Compound & Space group & measured & Theory & Mean atomic volume [A^3/atom] \\
\hline
TlI & Cmcm & volume = 38.86 Å³/atom (diffraction) & r2SCAN+rVV10 & 39 \\
orthorhombic IrTiSi2 & Pmc21, No. 26 & - & r2SCAN & 14 \\
Pt4Bi3Sb5 & R3 & - & r2SCAN & 24 \\
α-molybdenum disilicide & - & volume = 13.42 Å³/atom (diffraction) & PET-OMat-S (machine-learned potential) & 14 \\
InGaBi2 & P-4m2 & - & LDA & 27 \\
monoclinic ordered TiSi0.5Ge0.5 & C2/m, No. 12 & - & LDA & 15 \\
cuprite copper(I) oxide & - & volume = 12.96 Å³/atom (diffraction) & r2SCAN & 13 \\
orthorhombic CSi2 & Imm2, No. 44 & - & RPBE & 13 \\
rhombohedral NiCoVSi3 & R3m, No. 160 & - & MACE-MPA-0 (machine-learned potential) & 13 \\
triclinic TeSe5 & P1, No. 1 & - & PBEsol & 25 \\
InAlN2 & Pmn21 & - & PET-MAD-S 1.6 (machine-learned potential) & 13 \\
orthorhombic Ni2Y2Ge & Immm, No. 71 & - & PET-OMat-S (machine-learned potential) & 18 \\
rhombohedral FeNi & R-3m, No. 166 & FeNi (P4/mmm): volume = 11.49 Å³/atom (diffraction) & EAM (force field) & 11 \\
Al3InGa4As8 & P3m1 & - & PET-MAD-S 1.6 (machine-learned potential) & 24 \\
monoclinic Cd6Te4SSe & Cm, No. 8 & - & vdW-DF & 36 \\
CdSnPAs & R3m & - & PET-OMAD-S (machine-learned potential) & 27 \\
GeSi2 & P-3m1 & - & PBEsol & 21 \\
orthorhombic Cu2SrO3 & Pmmn, No. 59 & - & PBE & 14 \\
cubic KNaSbNbO6 & F-43m, No. 216 & - & LDA & 12 \\
Ta2Nb2C3 & Cm & - & PET-OMat-S (machine-learned potential) & 13 \\
orthorhombic TiS2 (titanium disulfide) & Pca21, No. 29 & TiS2 (C2/m): volume = 39.12 Å³/atom (diffraction) & r2SCAN & 17 \\
monoclinic ordered Na2Ba0.5Sr0.5CdSb2 & Pm, No. 6 & - & SevenNet-l3i5 (machine-learned potential) & 31 \\
monoclinic ordered Mg0.25Zn0.75O & Cm, No. 8 & - & SevenNet-l3i5+D3(BJ) (machine-learned potential) & 12 \\
Ba2HfO4 & I4/mmm & - & SevenNet-l3i5+D3(BJ) (machine-learned potential) & 17 \\
monoclinic PdP2 (palladium diphosphide) & C2/c, No. 15 & - & PBEsol & 16 \\
zinc-blende Si0.5Ge0.5 & F-43m, No. 216 & - & PBE & 22 \\
rutile TiO2 & P42/mnm & volume = 10.41 Å³/atom (diffraction) & MACE-MPA-0+D3(BJ) (machine-learned potential) & 10 \\
rhombohedral Sb2S3 (antimony sulfide) & R-3m, No. 166 & Sb2S3 (Pnma): volume = 24.25 Å³/atom (diffraction) & PBE+D3 & 24 \\
monoclinic SnZnAsP & Cc, No. 9 & - & r2SCAN & 24 \\
tetragonal ordered Cs0.5K0.5NbO3 & P4/mmm, No. 123 & - & MACE-MPA-0 (machine-learned potential) & 14 \\
orthorhombic ordered ZnSe0.6Te0.4 & Imm2, No. 44 & - & Stillinger-Weber (force field) & 25 \\
Mo3S4Se2 & Cm & - & PBE+D3(BJ) & 18 \\